At the MACE-MPA-0 (machine-learned potential) level, orthorhombic PbGe₂SSe₂ in Imm2, No. 44 shows an energy of formation of -0.30 eV per atom. At the HSE06 hybrid DFT level, monoclinic CaCdNb₄O₁₂ in C2/m, No. 12 shows a shortest distance from Nb to its first shell of neighbours of 1.960 Å and a longest distance from Nb to its first shell of neighbours of 1.991 Å. At the DFT-LDA level, orthorhombic UAu₂ in Cmmm, No. 65 shows a volume of 19.0 Å³ per atom. In the lab, UAu2 (P-3m1) shows a volume of 20.30 Å³/atom (diffraction). At the r2SCAN meta-GGA level, YScCu2O4 in P-3m1 shows a volume of 14.1 Å³ per atom. According to EAM (force field), hexagonal PdPtFe₆ in P-6m2, No. 187 has a volume of 12.2 Å³ per atom. According to r2SCAN meta-GGA, tetragonal ruthenium diselenide in P4₂/mnm, No. 136 (remark: doubtful: the average over energy may be far from the value at the Fermi level itself, and can even change the other way) has a density of states within about 0.2 eV of the Fermi level of 0.478 states/eV per atom. At the SOGGA11 level, trigonal Cu₆Hf₂TiAs₆ in P-31m, No. 162 shows a density of states within about 0.4 eV of the Fermi level of 0.301 states/eV per atom. According to r2SCAN meta-GGA, tetragonal TiAg₂Al₅ in I4/mmm, No. 139 has a bulk modulus of 108 GPa. At the PBE0 level, monoclinic ScInGaAlAs₄ in Pm, No. 6 (at 2 GPa) shows a calculated smallest direct gap of 2.161 eV. At the DFT (PBEsol) level, rhombohedral Ta₂W₃Mo₂ in R-3m, No. 166 (+2% biaxial strain in the (0001) plane, other dimensions held) shows a density of states within about 0.2 eV of the Fermi level of 0.422 states/eV per atom, an energy relative to the unstrained cell of 24.06 meV/atom and a mean in-plane stress, positive in tension of 11.48 GPa. At the PET-MAD-S 1.6 (machine-learned potential) level, VPd7 in I4/mmm (+3% biaxial strain in the (110) plane, other dimensions held) shows an energy relative to the unstrained cell of 29.70 meV/atom and a mean in-plane stress, positive in tension of 9.995 GPa. According to PET-MAD-S 1.6 (machine-learned potential), Pb5S3Se2 in Immm has a volume of 27.9 Å³ per atom.